Calculated properties

| Crystal | Symmetry | Case | Method | Remark | Atomic volume [Å^3/atom] | lab value |
|---|---|---|---|---|---|---|
| GeSi$_{2}$O$_{6}$ | C222 | -1.2% biaxial strain in the (001) plane | GGA-PBE | - | 14.7 | - |
| PbBrI | P3m1 | - | LDA | - | 35.7 | - |
| NiAgSn$_{2}$Al$_{2}$ | P$\bar{6}$m2 | - | GGA-PBE | - | 20.0 | - |
| 2H-GeC | - | - | GGA-PBE | - | 12.3 | - |
| LiCdAuSn | F-43m | - | r²SCAN | - | 19.2 | - |
| InGaN$_{2}$ | P3m1 | - | PBEsol+D3 | - | 13.4 | - |
| Ta$_{2}$AuAg | Pmmm | - | WC | - | 17.1 | - |
| Hf$_{2}$ZrS$_{6}$ | P$\bar{3}$m1 | - | PBE+D3(BJ) | - | 21.6 | - |
| Si$_{3}$C$_{2}$Sn | P3m1 | -1.2% biaxial strain in the (0001) plane | r²SCAN | - | 15.5 | - |
| Cs2CoSe2 | Ibam | - | MACE-MPA-0 (machine-learned potential) | not the ground state | 36.5 | - |
| low cristobalite (SiO$_{2}$) | - | - | rigid-ion Morse (force field) | - | 13.3 | volume = 14.35 Å³/atom (diffraction) |
| PbSi5Ge6 | P3m1 | -1.5% uniaxial strain along [0001] | r²SCAN | - | 22.5 | - |
| GaAl$_{2}$As$_{3}$ | P3m1 | - | PBEsol+D3(BJ) | - | 22.4 | - |
| TiSi$_{2}$O$_{6}$ | C222 | at 2 GPa | rigid-ion Morse (force field) | - | 15.3 | - |
| Ga$_{2}$AlP$_{3}$ | I$\bar{4}$m2 | -0.8% biaxial strain in the (001) plane | GGA-PBE | - | 20.7 | - |
| TiTaRuCo$_{5}$ | Pmm2 | +1% biaxial strain in the (100) plane | r²SCAN | - | 12.0 | - |
| ZrO2 | P42/nmc | +2.4% uniaxial strain along [001] | RPBE | - | 12.1 | unstrained ZrO2 (P42/nmc): volume = 11.16 Å³/atom (diffraction) |
| InGa$_{3}$Al$_{2}$N$_{6}$ | P$\bar{4}$m2 | +1.5% biaxial strain in the (001) plane | MACE-MPA-0 (machine-learned potential) | - | 12.1 | - |
| HfRhSi | P$\bar{6}$2m | - | GGA-PBEsol | - | 15.3 | - |
| GaP | Pa-3 | - | GFN1-xTB (tight binding) | - | 21.0 | GaP (F-43m): volume = 20.24 Å³/atom (diffraction) |
| Eu$_{2}$Ni$_{12}$As$_{4}$P$_{3}$ | P$\bar{6}$ | - | PBE+U | - | 13.7 | - |
| In$_{2}$BrI | Cm | +1% biaxial strain in the (001) plane | LDA | - | 31.3 | - |
| CaZrTa$_{2}$O$_{8}$ | C2 | -1% biaxial strain in the (100) plane | GGA-PBEsol | - | 11.4 | - |
| ZrRu$_{3}$C | Pm$\bar{3}$m | at 4 GPa | PET-OMat-S (machine-learned potential) | - | 13.5 | - |